Th3Si2 (space group P4/mbm), +1% biaxial strain in the (100) plane; SevenNet-l3i5 (machine-learned potential); lowest Γ-point phonon frequency excluding acoustic modes (imaginary reported as negative): 54.89 cm^-1
orthorhombic Ta2O5 (space group Cmmm), P2/m before relaxation; DFT (LDA); lowest Γ-point phonon frequency excluding acoustic modes (imaginary reported as negative): 23.74 cm^-1; orientationally averaged electronic relative permittivity εr,∞: 5.511; n∞ (orientational average): 2.348 [measured: Ta2O5 (phase not stated): electronic permittivity = 4.84 (refractive index squared), refractive index = 2.27 (at 488 nm)]
tetragonal Pb2ZrTiO6 (space group P4mm); DFT-PBEsol; lowest Γ-point phonon frequency excluding acoustic modes (imaginary reported as negative): -33.04 cm^-1; orientationally averaged electronic relative permittivity εr,∞: 6.733; n∞ (orientational average): 2.595; birefringence n∥ − n⊥ relative to the optic axis: -0.081 [measured: PbZr0.5Ti0.5O3 (alloy, P4mm): refractive index = 2.54 (film, ellipsometry at 633 nm); PbZr0.5Ti0.5O3 (perovskite, P4mm): electronic permittivity = 5.64 (film, spectroscopic ellipsometry)]
orthorhombic Hf2ZrMoO8 (space group Pmm2); PET-OMat-S (machine-learned potential); lowest Γ-point phonon frequency excluding acoustic modes (imaginary reported as negative): 53.89 cm^-1
WMo3Se8 (space group P-6m2), +4.5% shear strain between [0001] and [11-20]; r²SCAN+D3(BJ); lowest Γ-point phonon frequency excluding acoustic modes (imaginary reported as negative): 10.72 cm^-1; orientationally averaged electronic relative permittivity εr,∞: 12.72; n∞ (orientational average): 3.567
tetragonal ordered Ga0.5Al0.5Sb (space group P-4m2); MACE-MPA-0+D3(BJ) (machine-learned potential); lowest Γ-point phonon frequency excluding acoustic modes (imaginary reported as negative): 59.44 cm^-1
2H-MoTe2 (space group P63/mmc); rVV10; lowest Γ-point phonon frequency excluding acoustic modes (imaginary reported as negative): 22.84 cm^-1
Ag3Cu3In2 (space group Pmm2); PET-OMat-S (machine-learned potential); lowest Γ-point phonon frequency excluding acoustic modes (imaginary reported as negative): 67.65 cm^-1
trigonal Cu2Al3 (space group P-3m1), -0.8% (0001) biaxial strain; PET-OMat-S (machine-learned potential); lowest Γ-point phonon frequency excluding acoustic modes (imaginary reported as negative): 126.5 cm^-1
cuprite Cu2O, +1.2% (111) biaxial strain; PET-OMAD-S (machine-learned potential); lowest Γ-point phonon frequency excluding acoustic modes (imaginary reported as negative): 25.07 cm^-1
CsNaSe (space group F-43m); MACE-MPA-0 (machine-learned potential); lowest Γ-point phonon frequency excluding acoustic modes (imaginary reported as negative): 63.66 cm^-1
dhcp Pd (space group P63/mmc); DFT (LDA); lowest Γ-point phonon frequency excluding acoustic modes (imaginary reported as negative): 50.78 cm^-1
rhombohedral La2NiZnO6 (space group R-3), uniaxial strain ε = +3% along [0001]; DFT-PBEsol; lowest Γ-point phonon frequency excluding acoustic modes (imaginary reported as negative): -65.55 cm^-1
orthorhombic ordered W0.5Mo0.5O3 (space group Pmm2); SevenNet-l3i5 (machine-learned potential); lowest Γ-point phonon frequency excluding acoustic modes (imaginary reported as negative): -179.5 cm^-1
hexagonal MoSSe (space group P-6m2), +0.75% (0001) biaxial strain; DFT (LDA); lowest Γ-point phonon frequency excluding acoustic modes (imaginary reported as negative): 31.85 cm^-1
cubic ordered Al0.75In0.25N (space group P-43m); DFT-PBE; lowest Γ-point phonon frequency excluding acoustic modes (imaginary reported as negative): 192.5 cm^-1; orientationally averaged electronic relative permittivity εr,∞: 5.354; n∞ (orientational average): 2.314; birefringence n∥ − n⊥ relative to the optic axis: 0.000